With PBE+D3(BJ), we obtain for Ag2CaH2Cl2 (P4/mmm) a volume per atom of 20.4 Å³ per atom.

Experimentally, Ti3Sb (Pm-3n) has a volume of 17.76 Å³/atom (diffraction). With PBE, we obtain for Ti3Sb (Pm-3n) a volume per atom of 17.8 Å³ per atom.

With PBEsol, we obtain for PbGdV2O5 (P4/mmm) (remark: doubtful) a volume per atom of 11.9 Å³ per atom.

In experiments on GeO2 (P42/mnm), the volume is 9.26 Å³/atom (diffraction). With PBE, we obtain for rutile germanium dioxide a volume per atom of 10.0 Å³ per atom.

Calculations on Ge2SbGaTe5 (P3m1) (biaxially strained by +1% in the (0001) plane) with rev-vdW-DF2 yield a volume per atom of 28.6 Å³ per atom.

When unstrained InFeO3 (P63/mmc) is measured, the volume is 11.67 Å³/atom (296 K, diffraction). Calculations on LiNbO3-type InFeO3 (R3c) (biaxially strained by +1% in the (11-20) plane) with SevenNet-l3i5 (machine-learned potential) (remark: not the ground state) yield a volume per atom of 11.9 Å³ per atom.

When InSb (F-43m) is measured, the volume is 34.12 Å³/atom (diffraction). Calculations on wurtzite InSb (P63mc) with MACE-MPA-0+D3(BJ) (machine-learned potential) yield a volume per atom of 34.7 Å³ per atom.

When LiPt3B (P-62m) is measured, the volume is 13.63 Å³/atom (diffraction). With PET-OMat-S (machine-learned potential), we obtain for LiPt3B (P6/mmm) a volume per atom of 14.6 Å³ per atom.

In the lab, InGaO3 (P63/mmc) shows a volume of 11.42 Å³/atom (diffraction). Calculations on InGaO3 (Cm) with PBE yield a volume per atom of 12.5 Å³ per atom.

With PBE, we obtain for Ge5Si11 (Pm) (biaxially strained by +1% in the (001) plane) a volume per atom of 21.8 Å³ per atom.

Calculations on GaIn2As2Sb (P3m1) with PET-OMAD-S (machine-learned potential) yield a volume per atom of 28.4 Å³ per atom.

Experiment gives Si (Fd-3m) a volume of 20.02 Å³/atom (diffraction). With PBEsol, we obtain for beta-tin silicon a volume per atom of 15.0 Å³ per atom.

With PBEsol, we obtain for NiZnInBi (P3m1) (biaxially strained by +0.5% in the (0001) plane) a volume per atom of 20.0 Å³ per atom.

Calculations on MnAlPb (P4/nmm) with PBE yield a volume per atom of 19.3 Å³ per atom.

Measurements on ZrN (Fm-3m) find a volume of 11.99 Å³/atom (diffraction). With SCAN, we obtain for ZrN (zirconium nitride) (P6_3/mmc) a volume per atom of 12.0 Å³ per atom.

With SevenNet-0 (machine-learned potential), we obtain for Mg5ZnO6 (C2/m) (biaxially strained by -1% in the (001) plane) a volume per atom of 9.6 Å³ per atom.